Computed values

| formula | symmetry | system | method | result | expt. |
|---|---|---|---|---|---|
| LaLuAl2O6 | I-42m, #121 | -1% equibiaxial strain in (001) | SevenNet-l3i5 (machine-learned potential) | average volume per atom 10.4 Å³ per atom | - |
| NbTaGa6 | C2/m, #12 | - | r2SCAN | average DOS within approximately ±0.2 eV of the Fermi level 0.140 states/eV per atom | - |
| TiTaC2 | P4/mmm, #123 | +1% [100] uniaxial strain | MACE-MPA-0 (machine-learned potential) | min. optical phonon freq. at Γ (imag. as negative) 188.4 cm^-1 | - |
| Li2TaNbO6 | R-3, #148 | +3% [11-20] uniaxial strain | PBE | average volume per atom 11.0 Å³ per atom | - |
| cubic perovskite KZnF3 | - | +1% [001] uniaxial strain | PBEsol | ρ 3.993 g/cc; average nearest-neighbour interatomic distance 2.196 Å; shortest center-to-vertex distance in the F coordination polyhedron 2.024 Å; longest center-to-vertex distance in the F coordination polyhedron 2.049 Å; strain averaged over the two transverse directions -0.266 % | unstrained KZnF3 (cubic perovskite, Pm-3m): density 4.024 g/cm³ (295 K, X-ray density) |
| NbSnS4 | - | sheet | PBE | ΔH_f -0.64 eV atom⁻¹ | - |
| Mo6GaSb | Pm-3, #200 | - | PBE | lattice parameter along the a axis 5.039 Å; ρ 9.956 g/cc; average nearest-neighbour interatomic distance 2.553 Å | - |
| rutile SnO2 | - | -3% [001] uniaxial strain | LDA | min. optical phonon freq. at Γ (imag. as negative) 42.81 cm^-1 | - |
| CdSn3O4 | Cm, #8 | - | HSE06@PBE | calculated direct band gap 1.553 eV | - |
| Te2MoO9 | P4/mmm, #123 | at a pressure of 7.5 GPa | MS2 | calculated E_gap 0.00 eV | - |
| GeS | - | sheet, -2% biaxial strain in its plane | PBE | ionization energy 4.80 eV | - |
| La4Ti3O12 | R-3, #148 | - | CHGNet 0.3.0+D3(BJ) (machine-learned potential) | average volume per atom 12.2 Å³ per atom | volume 12.33 Å³/atom (diffraction) |